DFT results

With HSE (33% exact exchange) defect and phase energies in mass action, we obtain for ZnSe doped to 10^18 cm⁻³ with nitrogen, grown at 800 °C in 10^0 bar of hydrogen with the anion chemical potential a fraction 0 of the way from the anion-poor to the anion-rich limit, and subsequently annealed at 800 °C a μ − μ_sat of -0.271 eV.
Calculations on Sc3IrGa3Si2 in P-62m with DFT (r2SCAN) yield a magnetization M of 0.0 μB per atom.
Calculations on GaSe (dopant: Zn, doping density: 10^16.9/cm³, growth: 900 °C at anion share 1) with our DFT code (r2SCAN) yield a log₁₀ of the valence-band hole concentration in cm⁻³ of 16.53, a log10 of the solid solubility limit in atoms/cm³ of 18.46 and a μ − μ_sat of -0.496 eV.
Calculations on SrSn3S4 in Cmc21 with DFT (r2SCAN) yield a heat of formation of -1.0 eV atom⁻¹.
With DFT (r2SCAN), we obtain for tetragonal As1 Ba1 Ge1 Ru2 in #107 a magnetization M of 0.0 μB per atom.
With DFT (r2SCAN), we obtain for orthorhombic P1 Rh1 Zr1 in #62 a crystallographic density Dx of 8.15 g/cm³, an E_hull (compound itself excluded from the hull) of -185 meV/atom, an E_coh of 6.23 eV atom⁻¹ and a N(EF) of 0.08 per eV per atom.
With DFT (r2SCAN), we obtain for tetragonal Al4 Co2 Ni3 in #139 a heat of formation of -0.5 eV atom⁻¹.
Calculations on rhombohedral Cl4 N3 Na5 in #166 with DFT (r2SCAN) yield a self-trapping energy of the hole polaron of 0.89 eV and a hole polaron level depth (ε_pol − E_VBM) of 1.92 eV.
With vdW-DF-cx, we obtain for trigonal Ac2 Bi1 I2 in #164 an average volume per atom of 43 Å3/atom.
With our DFT code (PBEsol), we obtain for MoTe2: monolayer MoTe2 with 1 N, 1 O and 1 H added, and 1 Mo removed, structure 3fc72f an energy relative to the starting structure of 0.23 eV.
With r2SCAN+rVV10, against HSE06's band edges, we obtain for a Sb dopant on a Te site (SbTe) in rhombohedral K1 Nd1 Te2 in #166 (remark: 4f levels left out) a deepest defect level measured from the nearest band edge of 0.69 eV and a dopant acceptor level above the valence band maximum of 0.69 eV.
With DFT-PBE, we obtain for the rock-salt ScP(100) surface in #225 a γ_surf of 0.8 J/m2.
With DFT-PBEsol, we obtain for a 1.15-micrometre layer of AlAs containing 1 × 10¹⁵ dopant atoms per cubic centimetre a mixing energy relative to the binary end members of 0.0 meV/atom.
When Ca2ZnGe2O7 (P-421m) is measured, the volume is 13.66 Å³/atom (diffraction). Calculations on melilite-type Ca2ZnGe2O7 with r2SCAN+rVV10 yield an average volume per atom of 13 Å3/atom.
Calculations on tetragonal Ce1 Cs1 Te4 in #125 with r2SCAN+rVV10 yield a calculated band-gap energy of 0.7 eV.
With hybrid DFT (HSE06), we obtain for hexagonal Be3 O4 Sr1 in #190 a calculated band-gap energy of 5.8 eV.
Calculations on Ti on Ta's site in IrTaO4 in I41md with the study of a defect (r2SCAN, against HSE06's band edges) yield a defect formation energy E_f (EF at midgap, most favorable chemical potentials) of -0.93 eV.
With HSE06 defect energies with charge correction, we obtain for 3C-SiC, doped with 10^16.5 cm⁻³ Al, grown at 1200 °C with anion share 0.9 an acceptor ionization energy of 0.0999 eV.
With r2SCAN+rVV10, we obtain for Na2PbCl4 in Pbam a magnetization M of 0.0 μB per atom.
Calculations on strained Pd/Pt(111) (+1%) at T = 150 °C with VASP (RPBE) yield a d-band center relative to the Fermi level of -1.60 eV, a lowest exchange energy Eex with the second layer of -0.04 eV, a ν(M–CO) of atop CO of 450 cm^-1 and a temperature for thermal desorption of 451 K.
Experimentally, SrF2 (Fm-3m) has a density of 4.24 g/cm³ (293 K). Calculations on cubic SrF2 in #225 with r2SCAN+U yield a crystallographic density Dx of 4.30 g/cm³.
With DD-r2SCANH with spin-orbit coupling, we obtain for tetragonal Cu1 Ga5 Se8 in #111 an Eg^dir − Eg (DD-r2SCANH) of 0.04 eV.
Calculations on F on Si(111) with hybrid DFT (HSE06) yield an ionization potential of 7.11 eV.
Calculations on the dimerized surface with H3CO–Si–Si(NH)–H units at an applied strain of +1.5% with DFT-PBE yield a strain plus steric repulsion energy of 1.19 eV per dimer and an ionization energy of 3.77 eV.
Calculations on hexagonal B1 Li1 Pt3 in #189 with DFT (r2SCAN) yield a crystallographic density Dx of 13.79 g/cm³, an E_hull (compound itself excluded from the hull) of 115 meV/atom, an E_coh of 5.40 eV atom⁻¹ and a N(EF) of 0.31 per eV per atom.
Measurements on Pb1 Sr1 (Cmcm) find a volume of 35.66 Å³/atom (diffraction). With DFT-PBE, we obtain for orthorhombic Pb1 Sr1 in #63 an average volume per atom of 37 Å3/atom.
With DFT (r2SCAN), we obtain for Mg2P2O7 in P21/c a calculated direct gap Eg^dir of 6.54 eV.
With r2SCAN+rVV10, we obtain for monoclinic Cd3 Cl16 Hg1 Li8 in #6 an average volume per atom of 20 Å3/atom.
With r2SCAN+rVV10, we obtain for monoclinic As2 Hg1 O8 Ti1 in #12 an electron density-of-states effective mass of 3.43 mₑ, a smallest principal value of the conduction-band effective mass tensor of 0.94 mₑ, an electron effective mass in the heaviest direction of 41.64 mₑ, an energy of the next band above the CBM at the same k-point, relative to the CBM of 0.54 eV, a density of states effective mass of holes mdh of 2.72 mₑ and a hole effective mass in the lightest direction of 1.76 mₑ.
Calculations on rhombohedral F6 Mg1 Ti1 in #148 with DFT (r2SCAN) yield an average volume per atom of 13 Å3/atom.
With DFT (r2SCAN), we obtain for MoS2: monolayer MoS2 with 1 Mo and 2 S removed, structure 6a38ce an energy relative to the starting structure of -0.44 eV.
Calculations on tetragonal As2 Ba1 V2 in #139 with DFT-PBEsol yield a calculated band-gap energy of 0.0 eV.